According to r²SCAN, KMg$_{4}$Sb$_{3}$ (P4/mmm) has a V/N of 30.7 Å^3/atom.
At the HSE06 level, KLi2SeCl (I4mm) shows a V/N of 23.6 Å^3/atom.
At the LDA level, ordered Mg$_{0.25}$Zn$_{0.75}$Te (P$\bar{4}$3m) (under biaxial strain of -3% in the (110) plane) shows a V/N of 28.3 Å^3/atom.
At the r²SCAN level, TaNO (I41md) shows a V/N of 13.1 Å^3/atom. In the lab, TaNO (P21/c) shows a volume of 10.76 Å³/atom (diffraction).
According to vdW-DF-cx, α-rubidium azide has a V/N of 18.6 Å^3/atom.
According to LDA, BaSrAuSb (F$\bar{4}$3m) has a V/N of 30.3 Å^3/atom.
At the HSE06 level, Pb$_{2}$SnNbO$_{6}$ (R3m) shows a V/N of 14.7 Å^3/atom.
At the PBE0+SOC level, ordered InAs$_{0.5}$Sb$_{0.5}$ (I$\bar{4}$2d) shows a V/N of 31.5 Å^3/atom.
At the WC level, W4MoN5 (P-6m2) shows a V/N of 10.1 Å^3/atom.
At the r²SCAN+SOC level, Ir6SiGe (I-42m) (+0.75% uniaxial strain along [001]) shows a V/N of 14.0 Å^3/atom.
At the r²SCAN level, SrAu$_{2}$AgAl$_{2}$ (C2/m) shows a V/N of 21.2 Å^3/atom.
At the LDA level, ZrAuGa (P6$_{3}$/mmc) shows a V/N of 17.3 Å^3/atom.
According to HSE06, Zn4Sn3GeN8 (P1) has a V/N of 12.9 Å^3/atom.
According to HSE12, SrMgPtGe2 (I-4m2) (+1.5% biaxial strain in the (001) plane) has a V/N of 20.8 Å^3/atom.
According to TM, MgMnCo2 (P4/mmm) (-2.25% biaxial strain in the (001) plane) has a V/N of 11.9 Å^3/atom.
At the HSE06 level, NaLiS (F-43m) shows a V/N of 19.5 Å^3/atom.
At the EDIP (force field) level, 2H-carborundum (P6$_{3}$mc) (uniaxially strained by -1.6% along [1$\bar{1}$00]) shows a V/N of 10.3 Å^3/atom. In the lab, unstrained SiC (P63mc) shows a volume of 10.34 Å³/atom (diffraction).
According to OFR2, Ba$_{2}$Ag$_{2}$In (Immm) has a V/N of 30.3 Å^3/atom.
At the PET-OMat-S (machine-learned potential) level, Cd4S3O (P-43m) shows a V/N of 23.6 Å^3/atom.
At the optB88-vdW level, MoGeAs (P3$_{2}$12) shows a V/N of 16.2 Å^3/atom.
According to r²SCAN+D3(BJ), LiHgBr$_{3}$ (C2/m) (under biaxial strain of -0.5% in the (001) plane) has a V/N of 28.7 Å^3/atom.
At the HISS level, ordered Ga$_{1.5}$Al$_{0.5}$NSb (Cmm2) shows a V/N of 18.2 Å^3/atom.
At the vdW-DF3-opt1 level, HfZr2S4Se2 (Cm) shows a V/N of 22.9 Å^3/atom.
According to SevenNet-l3i5 (machine-learned potential), Fe$_{3}$Ni$_{4}$Ge (P4/mmm) (at p = 8 GPa) has a V/N of 10.9 Å^3/atom.
At the r²SCAN level, InGa$_{2}$P$_{3}$ (I$\bar{4}$m2) (under biaxial strain of -3% in the (001) plane) shows a V/N of 21.2 Å^3/atom.
At the LDA level, ordered In$_{0.8}$Al$_{0.2}$P$_{0.2}$As$_{0.8}$ (Imm2) (uniaxially strained by +3% along [100]) shows a V/N of 26.2 Å^3/atom.
According to LDA, Bi2ScAlO6 (R3) has a V/N of 12.0 Å^3/atom.
At the PBEsol level, TaPt$_{2}$Ni (I$\bar{4}$m2) shows a V/N of 14.3 Å^3/atom.
At the MACE-MPA-0 (machine-learned potential) level, CaRuO4 (I41/a) (-0.5% biaxial strain in the (001) plane) shows a V/N of 13.5 Å^3/atom.
At the PBEsol level, CrB-type yttrium monosilicide (Cmcm) shows a V/N of 21.1 Å^3/atom.
According to HSE06+D3(BJ), Y$_{2}$H$_{2}$SeS$_{3}$ (Pm) (uniaxially strained by +1.5% along [010]) has a V/N of 21.1 Å^3/atom.
At the HSE06 level, Sr$_{5}$MgS$_{6}$ (C2/m) (uniaxially strained by +1.2% along [010]) shows a V/N of 26.0 Å^3/atom.